SnGa4S7 (space group Pc), +2% biaxial strain in the (001) plane; r2SCAN; cell length a: 7.450 Å; lattice parameter b: 6.538 Å; c: 12.45 Å; mass per unit volume: 3.561 g/cm3; average nearest-neighbor distance ⟨dNN⟩: 2.304 Å; min. Ga–1NN distance: 2.221 Å; vs experiment: SnGa4S7 (Pc): a = 7.269, b = 6.361, c = 12.408 Å (293 K, X-ray diffraction, on the paper's own axes); unstrained SnGa4S7 (monoclinic, Pc): density = 3.757 g/cm³ (calculated from X-ray cell)
Pb2FeTaO6 (space group P4/mmm); PBEsol (remark: not the ground state); total magnetic moment per atom: 0.36 μB/atom
Ni2VTaO6 (space group R3); SevenNet-l3i5 (machine-learned potential) (remark: without LO-TO splitting); ω_max(Γ): 724 cm-1
GeSnTe2 (space group P4/mmm), under +4.5% shear between [001] and [110]; PBEsol; reflectance at 589 nm: 75.08 %; n(589 nm): 3.247; imaginary part of the refractive index at 589 nm: 5.838; n(193 nm): 1.502; imaginary part of the refractive index at 193 nm: 2.188
In2ScN3 (space group P3m1); PBEsol; calculated minimum direct band gap: 0.687 eV
KNp2Te6 (space group Immm), +1% biaxial strain in the (001) plane; PBEsol (remark: doubtful: the k-mesh, or the interpolation on it, may be too coarse); maximum atom-resolved spin moment: 3.420 μB
Ga4TeSe3 (space group Cm); rev-vdW-DF2; average volume per atom: 26.6 Å³ per atom
Sc4P3Bi (space group Pm-3m), in the Y4P3Bi lattice; r2SCAN; G_VRH: 35.79 GPa; Young's modulus E in the Hill approximation: 82.61 GPa; stiffness matrix element C11: 78.47 GPa; stiffness matrix element C12: 20.44 GPa; stiffness matrix element C44: 41.19 GPa; Poisson's ratio from the Hill-averaged bulk and shear moduli: 0.154
Au2InBi (space group P4/mmm), -2.25% [100] uniaxial strain, lateral dimensions fixed; vdW-DF-C09; calculated band-gap energy: 0.00 eV
Zr3Nb3Ir2 (space group Pmm2), +2.25% shear strain between [100] and [001]; r2SCAN; average nearest-neighbor distance ⟨dNN⟩: 2.675 Å; min. Nb–1NN distance: 2.595 Å; longest center-to-vertex distance in the Nb coordination polyhedron: 3.253 Å
Ti2CoAl5 (space group C2/m); r2SCAN; heat of formation: -0.23 eV atom⁻¹
Ga4SbAs3 (space group Cm), [001] axis strained uniaxially by +1.5%; N12; average volume per atom: 24.2 Å³ per atom
Zr3Cr2C2N3 (space group I4mm); r2SCAN+SOC; density of states N(E) averaged over approximately EF ± 0.2 eV: 0.253 states/eV per atom; maximum atom-resolved spin moment: 3.075 μB; maximum absolute local orbital moment: 0.027 μB
BaRhTeO6 (space group P312); MACE-MPA-0 (machine-learned potential); stiffness matrix element C44: 29.09 GPa; Poisson's ratio from the Hill-averaged bulk and shear moduli: 0.317; polycrystalline longitudinal sound velocity: 4.999 km/s; S-wave velocity of the polycrystalline material: 2.590 km/s; θD from elastic constants: 342.8 K
Hf4BP3 (space group Pm-3m), at a pressure of 4.5 GPa; MS1; density of states N(E) averaged over approximately EF ± 0.2 eV: 0.333 states/eV per atom
ZnHgS2 (space group P2_1/m); HSEsol; calculated band-gap energy: 1.66 eV
Sr3WO6 (tristrontium tungstate) (space group C2/m); LAK; CBM effective mass: 1.00 m0
V6GaPt (space group Pm-3); MACE-MPA-0 (machine-learned potential); average volume per atom: 13.8 Å³ per atom
La3Cu (space group Pnma); PET-OMat-S (machine-learned potential); average volume per atom: 31.2 Å³ per atom
Sn3Ge2Si7 (space group P3m1), -1% biaxial strain in the (11-20) plane; HSE06; calculated minimum direct band gap: 0.677 eV
CaNb2O6 (calcium metaniobate) (space group C2/m); r2SCAN; average volume per atom: 13.8 Å³ per atom; vs experiment: CaNb2O6 (Pbcn): volume = 12.41 Å³/atom (diffraction)
Nb3Mo2CrC2N4 (space group Cm); MACE-MPA-0 (machine-learned potential); heat of formation: -0.50 eV atom⁻¹
C8H18N2Se4 (space group C2/m), in the C8H18N2S4 lattice; optB88-vdW; calculated band-gap energy: 1.41 eV
TcAgF6 (space group R-3); r2SCAN; mass per unit volume: 4.675 g/cm3; average nearest-neighbor distance ⟨dNN⟩: 1.946 Å; cell length a: 5.128 Å; c: 14.96 Å; mean Tc-site bond distance (CN = 6): 1.888 Å